Computed values

According to PBE, tetragonal Ga6GdNa (space group #123) (-1.5% isotropic strain within the (110) plane) has a length of lattice vector a of 4.288 Å, a length of lattice vector c of 8.463 Å, a mass per unit volume of 6.389 g/cm³, an avg. NN distance rNN of 2.977 Å, a min. Ga–1NN distance of 2.972 Å and a maximum distance from Ga to its first-shell neighbors of 3.072 Å.

At the PBE level, monoclinic ordered LiCl0.75Br0.25 (space group #12) (-1.2% isotropic strain within the (010) plane) shows an energy relative to the unstrained structure of 1.139 meV per atom and an average in-plane stress (tensile positive) of -0.877 GPa.

According to r2SCAN, rhombohedral In5P3AsSb (space group #160) has an E_f of -0.31 eV atom⁻¹.

According to PET-MAD-S 1.6 (machine-learned potential), Pt2ZnCoO4 (space group P2/m) (-2% biaxial strain in the (100) plane) has an energy relative to the unstrained structure of 11.80 meV per atom and an average in-plane stress (tensile positive) of -8.878 GPa.

According to PBEsol, a two-dimensional (2D) nanosheet of HgGeCl6 has an electron affinity (EA) of 4.93 eV.

According to PBEsol, cubic NiCoMnGe (space group #216) has a D(E) averaged from about 0.2 eV below to about 0.2 eV above EF of 0.940 states/eV per atom, a mean Fermi velocity ⟨vF⟩ of 2.879 10⁵ m/s, a spin polarization around the Fermi energy of -45.10 % and a highest spin moment of any atom of 3.231 μ_B.

At the PBEsol level, orthorhombic TaSi (space group #65) shows a V/N of 15.4 Å³ per atom.

At the PBEsol level, rhombohedral GaInO3 (space group #161) shows a length of lattice vector a of 5.261 Å, a length of lattice vector c of 13.80 Å, a mass per unit volume of 7.003 g/cm³, an avg. NN distance rNN of 1.978 Å, a min. Ga–1NN distance of 1.944 Å and a maximum distance from Ga to its first-shell neighbors of 2.101 Å.

At the PBEsol level, tetragonal MnNiSb (space group #119) (remark: not the ground state) shows an E_f of -0.11 eV atom⁻¹.

According to PBEsol, orthorhombic SnS (space group #62) has a bulk elastic modulus of 38 GPa. Measurements on SnS (Pnma) find a bulk modulus of 38.68 GPa (polycrystal, 97% dense, ultrasonic speeds).

According to PBEsol, trigonal Al3In3N2P4 (space group #156) has an E_f of -0.26 eV atom⁻¹.

According to HSE06@PBE, HfZr2O6 (space group I4/mmm) has a calculated band gap of 5.37 eV.

According to LDA, tetragonal Ni2Co3Mn3 (space group #99) (remark: doubtful: it includes the strain energy of another functional's geometry) has an E_f of 0.04 eV atom⁻¹.

At the r²SCAN+D3(BJ) level, tetragonal B3P2As (space group #119) (uniaxial strain ε = +1% along [100]) shows a hole effective mass (harmonic mean over directions) of 0.254 m_e, an energy relative to the unstrained structure of 1.267 meV per atom and a uniaxial stress (+ tensile, − compressive) of 3.697 GPa.

According to PET-OMat-S (machine-learned potential), CoPt3Si4 (space group Pm) has a Hill shear modulus of 75.18 GPa, an E_VRH of 198.1 GPa, a VRH Poisson's ratio of 0.318, a longitudinal sound velocity vl (polycrystalline) of 5.077 km s⁻¹, an aggregate shear-wave velocity VS of 2.624 km s⁻¹ and a Debye temperature from elastic constants of 359.6 K.

According to Stillinger-Weber (force field), a two-dimensional (2D) nanosheet of ordered W0.5Mo0.5Se2 (+2.4% uniaxial strain along the shortest lattice vector, other dimensions fixed) has a lowest Γ-point phonon frequency excluding acoustic modes (imaginary reported as negative) of 121.8 cm⁻¹.